Simulation summary

LiBaAs (P6₃/mmc) was studied in PET-MAD-S 1.6 (machine-learned potential), where its E_form equals -1.20 eV atom⁻¹.

Within hybrid DFT (HSE06), Y₁₀CuAu (I4/mmm) is found to have an E_form of -0.15 eV atom⁻¹.

Within DFT (PBEsol), NaCsSeO₄ (I4̄) is found to have an E_form of -1.42 eV atom⁻¹.

NiAs-type magnesium telluride (P6₃/mmc) was studied in hybrid DFT (HSE06) (remark: doubtful: it includes the strain energy of another functional's geometry), where its E_form equals -0.98 eV atom⁻¹. Measurements on MgTe (P63mc) find a formation enthalpy of -208 kJ/mol (powder, tabulated experimental enthalpy).

Pb₂Mg₂STe₂Se (Amm2) was studied in vdW-DF-cx, where its E_form equals -0.76 eV atom⁻¹.

Cu₂ScInS₃Te (P1) was studied in r²SCAN+SOC, where its E_form equals -0.88 eV atom⁻¹.

BaTi₂P₂ (I4/mmm) was studied in DFT-LDA, where its E_form equals -1.10 eV atom⁻¹.

CaVZnF₆ (P312) was studied in DFT (r2SCAN), where its E_form equals -3.27 eV atom⁻¹.

Within DFT (r2SCAN), SiPtO₄ (I4₁md) is found to have an E_form of -1.69 eV atom⁻¹.

B-divanadium pentoxide was studied in hybrid DFT (HSE06), where its E_form equals -2.26 eV atom⁻¹. Experiment gives V2O5 (Pmmn) a formation enthalpy of -373 kcal/mol (298 K).

Within TM, Sn₂GeSi₂ (R3̄m) is found to have an E_form of 0.15 eV atom⁻¹.

Within hybrid DFT (HSE06), MnPtCu₂ (I4/mmm) is found to have an E_form of -0.37 eV atom⁻¹.